Calculated properties

Calculations on SbInF6 (R-3) (-0.75% biaxial strain in the (0001) plane) with DFT (PBEsol) (remark: doubtful) yield an electron effective mass of 0.65 m_e.
Calculations on Cs5CuO2Te (P4/mmm) with LDA+U yield an electron effective mass of 0.45 m_e.
With r2SCAN+SOC, we obtain for Li2Al2SiS6 (Cc) an electron effective mass of 0.42 m_e.
With DFT (PBEsol), we obtain for Sb4Ta2O11 (P-1) (+3% (001) biaxial strain, out-of-plane dimension fixed) an electron effective mass of 0.85 m_e.
With rev-vdW-DF2, we obtain for MgCN2 (R-3m) (-1% uniaxial strain along [0001]) an electron effective mass of 0.95 m_e.
Calculations on ordered MgSe0.5S0.5 (P-4m2) (-3% uniaxial deformation along [100], cell otherwise fixed) with r2SCAN meta-GGA yield an electron effective mass of 0.29 m_e.
Calculations on Li5NI2 (Immm) with PBEsol+D3(BJ) yield an electron effective mass of 0.41 m_e.
Calculations on ScBiO3 (C2/m) with HSE06 hybrid DFT yield an electron effective mass of 0.74 m_e.
Calculations on TlGaCl6 (C2) with rev-vdW-DF2 yield an electron effective mass of 0.70 m_e.
With DFT-LDA, we obtain for silver gallium oxide (Pna21) ((100) plane strained biaxially by +1%) (remark: doubtful: the gap is so narrow that the bands may be inverted) an electron effective mass of 0.19 m_e.
With DFT-LDA, we obtain for boron monoselenide (R-3m) (at 3 gigapascals) an electron effective mass of 0.32 m_e.
With EV93, we obtain for Pb5MgSe3Te3 (P3m1) an electron effective mass of 0.25 m_e.
Calculations on CoMn2NbO6 (P1) with r2SCAN meta-GGA (remark: doubtful) yield an electron effective mass of 2.61 m_e.
Experimentally, Ag2Se (P212121) has an electron mass of 0.32 m_e. With OFR2, we obtain for silver(I) selenide (Cmcm) an electron effective mass of 0.22 m_e.
Calculations on ordered Ba0.5Sr0.5Bi2O6 (C2/m) (+1.6% (001) biaxial strain, out-of-plane dimension fixed) with r2SCAN meta-GGA yield an electron effective mass of 0.43 m_e.
Calculations on Al4BNP4 (R3m) with r2SCAN meta-GGA (remark: doubtful) yield an electron effective mass of 0.28 m_e.
With DFT (PBEsol), we obtain for LaCN2Cl (P21/m) (-3.6% biaxial strain in the (001) plane) an electron effective mass of 1.17 m_e.
With PBEsol+D3(BJ), we obtain for Sr3SiN3 (R-3) an electron effective mass of 1.68 m_e.
Calculations on Na2UO4 (Pbam) (+3% shear strain between [010] and [100]) with HSE06 hybrid DFT (remark: doubtful) yield an electron effective mass of 7.26 m_e.
Calculations on CdSn3O4 (I4mm) with r2SCAN+D3(BJ) yield an electron effective mass of 0.69 m_e.
With HSE06+D3, we obtain for SiBr3At (Pmn21) an electron effective mass of 0.70 m_e.
Calculations on KAlTe2 (P42/m) (+3% biaxial strain in the (001) plane, other dimensions held) with r2SCAN meta-GGA yield an electron effective mass of 0.76 m_e.
With DFT (PBEsol), we obtain for Ba2CuAg3O4 (C2/m) ((001) plane strained biaxially by -1.2%) an electron effective mass of 1.18 m_e.
Calculations on B5AlN4P2 (R3) ((0001) plane strained biaxially by +0.5%) with HSE06 hybrid DFT yield an electron effective mass of 0.70 m_e.
Calculations on CsPF4 (C2) with SCAN+rVV10 yield an electron effective mass of 1.31 m_e.
Calculations on La2YLi3O6 (C2/m) with BLYP yield an electron effective mass of 0.55 m_e.
Calculations on C5Cl3BrOS (P21/c) with r2SCAN+D3(BJ) yield an electron effective mass of 4.16 m_e.
With DFT (PBEsol), we obtain for BiO2 (C2/c) an electron effective mass of 0.61 m_e.
Calculations on InSnO3 (P-31m) with DFT (PBEsol) yield an electron effective mass of 0.20 m_e.
Calculations on C2HgN2 (I-42d) (at 4 gigapascals) with HSE06+D3 yield an electron effective mass of 1.19 m_e.
Experimentally, unstrained GaAs (zinc blende, F-43m) has an electron mass of 0.067 m_e (literature value). Calculations on wurtzite gallium(III) arsenide (P63mc) ((11-20) plane strained biaxially by +3%) with TASK yield an electron effective mass of 0.06 m_e.
With AM05, we obtain for MgPb2SSe2 (Cmc21) an electron effective mass of 0.18 m_e.